Crystal; Space group; experiment; Functional; Result
Ta2Mo4CrWN4; I4mm; -; SevenNet-l3i5 (machine-learned potential); "Hill-averaged shear modulus GH 82.58 GPa; Young's modulus (Voigt–Reuss–Hill average) 229.6 GPa; highest zone-center phonon frequency of the computed cell 696.1 cm-1; Poisson's ratio from the Hill-averaged bulk and shear moduli 0.390; polycrystalline longitudinal sound velocity 6.231 km/s; shear sound speed (polycrystalline) 2.643 km/s"
ordered Ge0.25Si0.75O2; C2/m, No. 12; -; GGA-PBEsol; "Hill-averaged shear modulus GH 188.1 GPa; Young's modulus (Voigt–Reuss–Hill average) 460.2 GPa; Poisson's ratio from the Hill-averaged bulk and shear moduli 0.224; polycrystalline longitudinal sound velocity 10.51 km/s; shear sound speed (polycrystalline) 6.269 km/s"
Hf2N2O; I4/mmm, No. 139; -; r²SCAN; "Hill-averaged shear modulus GH 46.36 GPa; Young's modulus (Voigt–Reuss–Hill average) 127.7 GPa; elastic constant C11 215.4 GPa; elastic constant C12 151.1 GPa; elastic constant C13 137.0 GPa"
W3Pt6Co2Cu; Cmmm; -; SevenNet-l3i5 (machine-learned potential); "Hill-averaged shear modulus GH 97.67 GPa; Young's modulus (Voigt–Reuss–Hill average) 258.9 GPa; highest zone-center phonon frequency of the computed cell 205.1 cm-1; enthalpy of mixing ΔH_mix from the P4/mmm end members WPt2Cu and WPt2Co 4.435 meV/atom; Poisson's ratio from the Hill-averaged bulk and shear moduli 0.326; polycrystalline longitudinal sound velocity 4.542 km/s"
SnMg3Se4; Cmmm, No. 65; -; PET-OMAD-S (machine-learned potential); "Hill-averaged shear modulus GH 33.27 GPa; Young's modulus (Voigt–Reuss–Hill average) 84.15 GPa; Poisson's ratio from the Hill-averaged bulk and shear moduli 0.265; polycrystalline longitudinal sound velocity 4.654 km/s; shear sound speed (polycrystalline) 2.633 km/s; Debye temperature derived from elastic moduli 311.4 K"
HfSiC2; Cm, No. 8; -; GGA-PBEsol; "Hill-averaged shear modulus GH 33.39 GPa; Young's modulus (Voigt–Reuss–Hill average) 94.17 GPa; Poisson's ratio from the Hill-averaged bulk and shear moduli 0.410; polycrystalline longitudinal sound velocity 5.409 km/s; shear sound speed (polycrystalline) 2.112 km/s"
Ni4YGe; Cmmm, No. 65; -; MACE-MPA-0 (machine-learned potential); "Hill-averaged shear modulus GH 68.43 GPa; Young's modulus (Voigt–Reuss–Hill average) 178.0 GPa; Poisson's ratio from the Hill-averaged bulk and shear moduli 0.301; polycrystalline longitudinal sound velocity 5.562 km/s; shear sound speed (polycrystalline) 2.969 km/s; Debye temperature derived from elastic moduli 408.4 K"
AuCa2N; R-3m, No. 166; -; PET-OMat-S (machine-learned potential); "Hill-averaged shear modulus GH 31.31 GPa; Young's modulus (Voigt–Reuss–Hill average) 79.00 GPa; elastic constant C11 102.2 GPa; elastic constant C12 31.15 GPa; elastic constant C13 34.22 GPa; elastic constant C33 93.50 GPa"
Sc2O3; R-3; Sc2O3 (Ia-3): shear modulus = 90.5 GPa (on a polycrystal), Young's modulus = 241.24 GPa (ceramic, transparent, low porosity); r²SCAN; "Hill-averaged shear modulus GH 86.63 GPa; Young's modulus (Voigt–Reuss–Hill average) 218.4 GPa; elastic constant C11 330.9 GPa; elastic constant C12 124.8 GPa; elastic constant C13 74.33 GPa"
ZnNaCl3; R-3, No. 148; -; GGA-PBEsol; "Hill-averaged shear modulus GH 11.84 GPa; Young's modulus (Voigt–Reuss–Hill average) 31.71 GPa; elastic constant C11 56.40 GPa; elastic constant C12 28.83 GPa; elastic constant C13 21.09 GPa"
ScRb3Cl6; R-3, No. 148; -; PET-OMat-S (machine-learned potential); "Hill-averaged shear modulus GH 3.55 GPa; Young's modulus (Voigt–Reuss–Hill average) 9.80 GPa; elastic constant C11 21.91 GPa; elastic constant C12 13.23 GPa; elastic constant C13 8.99 GPa; elastic constant C33 18.07 GPa"
Ag2CuCoCa4N2; I4/mmm, No. 139; -; SevenNet-l3i5 (machine-learned potential); "Hill-averaged shear modulus GH 34.59 GPa; Young's modulus (Voigt–Reuss–Hill average) 87.32 GPa; elastic constant C11 83.11 GPa; elastic constant C12 33.23 GPa; elastic constant C13 43.54 GPa; elastic constant C33 184.3 GPa"